{"compound": "Hf1 O1 Sc2", "space_group": "Cmmm, no. 65", "method": "HSE", "density of electronic states g(E) within roughly 0.2 eV on either side of the Fermi level [states/eV per atom]": 0.493, "mean Fermi velocity ⟨vF⟩ [10⁵ m/s]": 4.704}
{"compound": "B1 Ni1", "space_group": "Pnma, no. 62", "method": "GGA-PBEsol", "density of electronic states g(E) within roughly 0.2 eV on either side of the Fermi level [states/eV per atom]": 0.396, "total energy with respect to the Cmcm structure [meV atom⁻¹]": 4.44}
{"compound": "Ba2MoZnN", "space_group": "P4/mmm", "method": "HSE", "density of electronic states g(E) within roughly 0.2 eV on either side of the Fermi level [states/eV per atom]": 0.381, "DOS spin polarization near EF [%]": -0.32, "largest local spin magnetic moment μ_spin [μB]": 2.121}
{"compound": "Cd1 Se2 Sn1", "space_group": "P4/mmm, no. 123", "system": "in the CdPbSe₂ lattice", "method": "HSE", "density of electronic states g(E) within roughly 0.2 eV on either side of the Fermi level [states/eV per atom]": 0.159, "mean Fermi velocity ⟨vF⟩ [10⁵ m/s]": 6.438}
{"compound": "Al1 H6 Ti1", "space_group": "R3̄, no. 148", "system": "in the CrAlH₆ lattice", "method": "HSE03", "remark": "doubtful: the run may have ended in a false, metastable or unconverged electronic or spin state", "density of electronic states g(E) within roughly 0.2 eV on either side of the Fermi level [states/eV per atom]": 0.285}
{"compound": "Cu2 Ir3 La1", "space_group": "P6/mmm, no. 191", "method": "HSE", "density of electronic states g(E) within roughly 0.2 eV on either side of the Fermi level [states/eV per atom]": 0.533}
{"compound": "Ge1 In1 Sb2", "space_group": "R3̄m, no. 166", "method": "HISS", "density of electronic states g(E) within roughly 0.2 eV on either side of the Fermi level [states/eV per atom]": 0.405, "mean Fermi velocity ⟨vF⟩ [10⁵ m/s]": 11.20}
{"compound": "Ru3 Si1", "space_group": "Fm3̄m, no. 225", "system": "in the Fe₃Si lattice", "method": "BLYP", "density of electronic states g(E) within roughly 0.2 eV on either side of the Fermi level [states/eV per atom]": 1.389, "mean Fermi velocity ⟨vF⟩ [10⁵ m/s]": 2.445}
{"compound": "Co1 Mg1 Zr1", "space_group": "Cmcm, no. 63", "system": "9 GPa", "method": "r²SCAN", "density of electronic states g(E) within roughly 0.2 eV on either side of the Fermi level [states/eV per atom]": 0.641}
{"compound": "C38-type MnAlGe", "experiment": "ordered moment 1.4 μB (powder, for Mn, neutron diffraction)", "method": "PBEsol+SOC", "density of electronic states g(E) within roughly 0.2 eV on either side of the Fermi level [states/eV per atom]": 0.453, "largest local spin magnetic moment μ_spin [μB]": 2.127, "largest single-atom μ_orb (magnitude) [μB]": 0.023}
{"compound": "Ge1 Ti1 V1", "space_group": "I4/mmm, no. 139", "method": "HSEsol", "density of electronic states g(E) within roughly 0.2 eV on either side of the Fermi level [states/eV per atom]": 0.400}
{"compound": "Mg1 Ni2 Sb1", "space_group": "Fm3̄m, no. 225", "method": "WC", "density of electronic states g(E) within roughly 0.2 eV on either side of the Fermi level [states/eV per atom]": 0.425, "mean Fermi velocity ⟨vF⟩ [10⁵ m/s]": 6.153}
{"compound": "Ti2Rh", "space_group": "I4/mmm", "system": "+1% biaxial strain in the (100) plane, other dimensions held", "method": "r2SCAN+D3(BJ)-ATM", "density of electronic states g(E) within roughly 0.2 eV on either side of the Fermi level [states/eV per atom]": 0.444, "mean Fermi velocity ⟨vF⟩ [10⁵ m/s]": 4.237, "strain energy per atom [meV atom⁻¹]": 3.779, "average in-plane stress (tensile positive) [GPa]": 3.935}
{"compound": "Au4 Pd1 Y1", "space_group": "R3m, no. 160", "method": "r2SCAN-L", "density of electronic states g(E) within roughly 0.2 eV on either side of the Fermi level [states/eV per atom]": 0.493}
{"compound": "CsF2", "space_group": "I4/mmm", "method": "HSE", "density of electronic states g(E) within roughly 0.2 eV on either side of the Fermi level [states/eV per atom]": 0.401, "mean Fermi velocity ⟨vF⟩ [10⁵ m/s]": 5.769}
{"compound": "Cu1 Pd2 Zn1", "space_group": "Fm3̄m, no. 225", "system": "(110)-plane biaxial strain: +1.6%", "method": "MN15-L", "density of electronic states g(E) within roughly 0.2 eV on either side of the Fermi level [states/eV per atom]": 0.168, "mean Fermi velocity ⟨vF⟩ [10⁵ m/s]": 9.994}
{"compound": "L10 NiPd", "method": "GGA-PBEsol", "density of electronic states g(E) within roughly 0.2 eV on either side of the Fermi level [states/eV per atom]": 1.639, "mean Fermi velocity ⟨vF⟩ [10⁵ m/s]": 2.799, "DOS spin polarization near EF [%]": -74.07, "GH [GPa]": 81.50, "Young's modulus (Voigt–Reuss–Hill average) [GPa]": 216.4, "stiffness matrix element C11 [GPa]": 319.1}
{"compound": "Sc4InAl", "space_group": "P-6m2", "system": "+4.5% shear strain between [0001] and [1-100]", "method": "r²SCAN", "density of electronic states g(E) within roughly 0.2 eV on either side of the Fermi level [states/eV per atom]": 1.259, "strain energy per atom [meV atom⁻¹]": 6.934, "shear stress τ [GPa]": 2.228}
{"compound": "Al1 C2 Sb1 Zr4", "space_group": "P6̄m2, no. 187", "method": "HSE", "density of electronic states g(E) within roughly 0.2 eV on either side of the Fermi level [states/eV per atom]": 0.288}
{"compound": "Au1 Cu2 Rh1", "space_group": "P4/mmm, no. 123", "method": "r²SCAN", "density of electronic states g(E) within roughly 0.2 eV on either side of the Fermi level [states/eV per atom]": 0.732, "mean Fermi velocity ⟨vF⟩ [10⁵ m/s]": 3.535, "Drude plasma frequency for light polarized along c [eV]": 5.341, "orientation-averaged ρλ product [10⁻¹⁶ Ω m²]": 9.562, "resistivity–mean free path product in the basal plane [10⁻¹⁶ Ω m²]": 10.02, "product of resistivity and electron mean free path along the c direction [10⁻¹⁶ Ω m²]": 8.768}
{"compound": "Ir1 Mn1 Ta1 Ti1", "space_group": "F4̄3m, no. 216", "method": "GW (G0W0@PBE)", "density of electronic states g(E) within roughly 0.2 eV on either side of the Fermi level [states/eV per atom]": 0.967, "DOS spin polarization near EF [%]": 17.71}
{"compound": "Nb2 P4 Ti1 W1", "space_group": "Pmm2, no. 25", "method": "GGA-PBEsol", "density of electronic states g(E) within roughly 0.2 eV on either side of the Fermi level [states/eV per atom]": 0.287, "GH [GPa]": 118.2, "Young's modulus (Voigt–Reuss–Hill average) [GPa]": 296.6, "polycrystalline Poisson's ratio ν (Hill average)": 0.255, "vL (polycrystal) [km/s]": 6.922, "polycrystalline transverse sound velocity [km/s]": 3.972}
{"compound": "Al6 Lu1 Y1", "space_group": "P6̄m2, no. 187", "method": "GGA-PBEsol", "remark": "doubtful", "density of electronic states g(E) within roughly 0.2 eV on either side of the Fermi level [states/eV per atom]": 0.363}
{"compound": "Al1 Pt2 Rh1", "space_group": "P4/mmm, no. 123", "method": "HISS", "density of electronic states g(E) within roughly 0.2 eV on either side of the Fermi level [states/eV per atom]": 0.377, "mean Fermi velocity ⟨vF⟩ [10⁵ m/s]": 7.164}
{"compound": "ordered Ga₀.₅Al₀.₅O", "space_group": "R3̄m, no. 166", "system": "uniaxial strain ε = -1.2% along [11̄00]", "method": "r²SCAN", "density of electronic states g(E) within roughly 0.2 eV on either side of the Fermi level [states/eV per atom]": 0.007, "strain energy per atom [meV atom⁻¹]": 1.587, "stress along the uniaxial loading direction (positive for tension) [GPa]": -4.145}
{"compound": "As1 C1 Mg1 Sc2", "space_group": "P4/mmm, no. 123", "method": "optB86b-vdW", "density of electronic states g(E) within roughly 0.2 eV on either side of the Fermi level [states/eV per atom]": 0.396}
{"compound": "Au3 B2", "space_group": "R3̄c, no. 167", "system": "in the Pt₃B₂ lattice", "method": "M11-L", "density of electronic states g(E) within roughly 0.2 eV on either side of the Fermi level [states/eV per atom]": 0.290}
{"compound": "Al2 Ta1 Ti1", "space_group": "P2/m, no. 10", "method": "r²SCAN", "density of electronic states g(E) within roughly 0.2 eV on either side of the Fermi level [states/eV per atom]": 0.810, "mean Fermi velocity ⟨vF⟩ [10⁵ m/s]": 3.039}
{"compound": "Ga1 N1 Sc3", "space_group": "P6₃/mmc, no. 194", "method": "r²SCAN", "density of electronic states g(E) within roughly 0.2 eV on either side of the Fermi level [states/eV per atom]": 0.877}
{"compound": "Ga2 La2 Sc1", "space_group": "Immm, no. 71", "method": "r2SCAN+SOC", "density of electronic states g(E) within roughly 0.2 eV on either side of the Fermi level [states/eV per atom]": 0.919}
{"compound": "Cu1 Ni1", "space_group": "Pm3̄m, no. 221", "method": "r2SCAN+SOC", "density of electronic states g(E) within roughly 0.2 eV on either side of the Fermi level [states/eV per atom]": 1.387, "largest local spin magnetic moment μ_spin [μB]": 0.206, "largest single-atom μ_orb (magnitude) [μB]": 0.030}
{"compound": "Co1 In2 Sn1", "space_group": "P6₃/mmc, no. 194", "method": "r²SCAN", "density of electronic states g(E) within roughly 0.2 eV on either side of the Fermi level [states/eV per atom]": 0.440, "DOS spin polarization near EF [%]": 5.46, "largest local spin magnetic moment μ_spin [μB]": 1.343}